Crystal; Symmetry; System; Method; Calculated smallest direct gap [eV]; observed
InSbS3; -; sheet; hybrid DFT (HSE06); 2.003; -
Y2ScInN4; I-4m2; -; MS2; 1.105; -
2H-silicon carbide; P63mc; -0.75% [11-20] uniaxial strain; HSE06@PBE; 5.095; unstrained SiC (cubic, F-43m): smallest direct gap = 6.0 eV (300 K)
3R-molybdenum disulfide; R3m; +1.2% [11-20] uniaxial strain; PBE+D3(BJ); 1.719; -
BaAg2S2; P-3m1; (10-10) in-plane biaxial strain of +3%; HSE06@PBE; 1.808; -
MgCd2Te3; P3m1; -; GW (G0W0 from LDA); 1.804; -
Ge2SiN4; Cc; -; WC; 2.340; -
ordered Hg0.5Zn0.5Se; P3m1; +2% [0001] uniaxial strain; HSE06+D3(BJ); 0.712; -
SnSi5Ge6; Cm; -0.5% [010] uniaxial strain; rev-vdW-DF2; 0.436; -
ordered Mg0.25Zn0.75O; P3m1; (11-20) in-plane biaxial strain of -2.4%; PBE0@PBE; 3.755; Mg0.25Zn0.75O (alloy, P63mc): band gap = 3.83 eV (film, optical absorption)
CaRh2O4; Fd-3m; -; optB88-vdW; 1.362; -
RbLaAsCl; R3m; (0001)-plane biaxial strain: +1%, cell clamped out of plane; PBE+D3(BJ); 1.896; -
In2AlP2As; Cm; -; PBE0; 2.485; -
BaSrHfTiO6; Pmm2; -; PW91; 2.587; -
ZrTiCo2Sb2; P-4m2; -; GW (G0W0 from PBE); 1.627; -
tungsten disulfide (WS2); -; ultrathin sheet, +1.6% in-plane uniaxial strain perpendicular to the shortest lattice vector; HSE06@PBE; 2.237; -